Formula; Symmetry; System; Functional; Remark; Result; experimental value
Cu2MnI4; Fmm2; on the lattice of Cu2CoI4; PBEsol+DMFT; -; "maximum dynamically screened moment of a d shell in the paramagnetic state 4.864 μ_B; largest unscreened (instantaneous) d-shell local moment 4.878 μ_B"; -
NaCl-type InP; -; -; TM; -; "density of states N(E) averaged over approximately EF ± 0.2 eV 0.507 states/eV per atom; avg. Fermi velocity vF 7.030 10⁵ m/s"; -
La3FeAl2O9; Cmmm; -0.8% uniaxial strain along [010]; r2SCAN; -; "largest local magnetic moment (spin contribution) 4.124 μ_B; energy difference ΔE with respect to the unstrained lattice 0.804 meV per atom; uniaxial stress (tension positive) -2.644 GPa"; -
MoRuSi; P-6m2; -; PBEsol; -; "second-order elastic constant C13 105.5 GPa; second-order elastic constant C33 505.6 GPa; second-order elastic constant C44 83.39 GPa; Poisson's ratio (Hill) 0.333; longitudinal wave velocity of the polycrystalline aggregate 6.678 km s⁻¹; aggregate shear-wave velocity VS 3.341 km s⁻¹"; -
Ti₃VSi₂N₂; P3̄m1, No. 164; -; r2SCAN; -; "D_calc 4.835 g/cm3; mean nearest-neighbour (NN) spacing 2.201 angstrom; lattice parameter a 2.969 angstrom; cell parameter along the c axis 25.08 angstrom; average distance from the Si site to its 12 nearest neighbors 2.791 angstrom"; -
Ba₂Ca₂Zn₂AsPBi₂; Cm, No. 8; at 1.5 gigapascals; HSE06; -; calculated minimum direct band gap 0.877 eV; -
Sr₂NiH₄; I4/mmm, No. 139; -; r2SCAN; -; conduction-band effective mass 0.31 m₀; -
BiSeI; P2₁/m, No. 11; +1% biaxial strain parallel to (100); HSE06+D3(BJ); -; calculated minimum direct band gap 2.112 eV; BiSeI (Pnma): smallest direct gap = 1.39 eV (film, room-temperature photoluminescence peak)
Sc₅Ag₄Al; P4/mmm, No. 123; +1.5% biaxial strain parallel to (100), zero out-of-plane strain; HSE06; -; "density of states N(E) averaged over approximately EF ± 0.2 eV 0.541 states/eV per atom; energy difference ΔE with respect to the unstrained lattice 4.845 meV per atom; mean biaxial stress (tension positive) 2.558 GPa"; -
Ca2Ag; P-62m; -; r2SCAN; -; "D_calc 3.391 g/cm3; mean nearest-neighbour (NN) spacing 3.207 angstrom; lattice parameter a 8.267 angstrom; cell parameter along the c axis 4.667 angstrom; minimum distance from Ag to any other atom 3.118 angstrom"; -
GaB₅P₆; P3m1, No. 156; +3% biaxial strain parallel to (101̄0); r2SCAN; -; "density of states N(E) averaged over approximately EF ± 0.4 eV 0.063 states/eV per atom; energy difference ΔE with respect to the unstrained lattice 25.40 meV per atom; mean biaxial stress (tension positive) 10.26 GPa"; -
NiPtCuAl₅; P4mm, No. 99; -; PET-OMat-S (machine-learned potential); -; bulk modulus 117 GPa; -
La₄Pt₂Pd₂As₃P; C2, No. 5; +2% biaxial strain parallel to (001); HSE06; -; calculated band-gap energy 0.00 eV; -
Zr₂CoGe; P2₁/m, No. 11; -1% biaxial strain parallel to (010); r2SCAN; -; calculated band-gap energy 0.00 eV; -
Sc₂AlN₃; Cmc2₁, No. 36; -; PBEsol; -; "D_calc 3.628 g/cm3; mean nearest-neighbour (NN) spacing 1.964 angstrom; lattice parameter a 10.65 angstrom; lattice constant b 6.136 angstrom; cell parameter along the c axis 4.453 angstrom; average distance from the Sc site to its 4 nearest neighbors 2.137 angstrom"; -
CuCPS; R3m; R3m order with 40% unlike pairs; HSE06; -; calculated band-gap energy 1.30 eV; -
MgCdHg2Se4; P3m1; P3m1 order with 20% unlike pairs; HSE06; -; calculated band-gap energy 0.76 eV; -
Ta₂Co₈NiGa; P3m1, No. 156; -; PBEsol; -; "D_calc 11.46 g/cm3; mean nearest-neighbour (NN) spacing 2.390 angstrom; lattice parameter a 4.644 angstrom; cell parameter along the c axis 7.464 angstrom; average distance from the Ta site to its 16 nearest neighbors 2.763 angstrom"; -
C₁₀H₆F₆N₂O₂; P1̄, No. 2; at 4 gigapascals; HSE06+D3(BJ); -; "calculated minimum direct band gap 4.149 eV; mh* (harmonic average over directions) 2.836 m₀"; -
LaZrN₂; R3̄m, No. 166; -; OFR2; -; "density of states N(E) averaged over approximately EF ± 0.2 eV 0.277 states/eV per atom; avg. Fermi velocity vF 7.142 10⁵ m/s"; -
C4H12Br6O4Ta2; P-1; at 1 GPa; r²SCAN+D3(BJ)-ATM+SOC; doubtful; conduction-band effective mass 6.97 m₀; -
Mg₂Mo₄NiRh₅; I4/mmm, No. 139; -2% biaxial strain parallel to (001); r2SCAN; -; "density of states N(E) averaged over approximately EF ± 0.4 eV 0.628 states/eV per atom; mean biaxial stress (tension positive) -7.863 GPa"; -
Sc₄AuCu₂Ga; R3̄m, No. 166; -; HSE06; -; ΔHf -0.56 eV atom⁻¹; -
Y4SnGeSe2; P2/m; -; PBEsol; -; cell volume per atom 25.0 Å³/atom; -
SiSe₂; I4̄2d, No. 122; at 6 gigapascals; LDA; -; conduction-band effective mass 0.36 m₀; -
rutile TaO₂; -; +2.25% strain applied along the [100] axis; PET-MAD-S 1.6 (machine-learned potential); -; cell volume per atom 11.7 Å³/atom; unstrained TaO2 (I41/a): volume = 11.31 Å³/atom (diffraction)
Sb₂S₂Se; R3m, No. 160; -; RPA@r²SCAN; doubtful: it includes the strain energy of another functional's geometry; ΔHf -0.29 eV atom⁻¹; -
C₄H₆O₂Se₂; P1̄, No. 2; -; rVV10; -; ΔHf -0.36 eV atom⁻¹; -
AuIn₂; Pnma, No. 62; -; PBEsol; -; density of states N(E) averaged over approximately EF ± 0.4 eV 0.384 states/eV per atom; -
ScAuS₂; R3̄m, No. 166; -; r2SCAN; -; ΔHf -1.12 eV atom⁻¹; -
Cd₂Sn₂AsSb₃; C2, No. 5; -1.5% biaxial strain parallel to (100); HSE06; -; calculated band-gap energy 0.20 eV; -
ScGeTe₄; Cmc2₁, No. 36; at 6 gigapascals; r²SCAN+rVV10; -; cell volume per atom 25.8 Å³/atom; -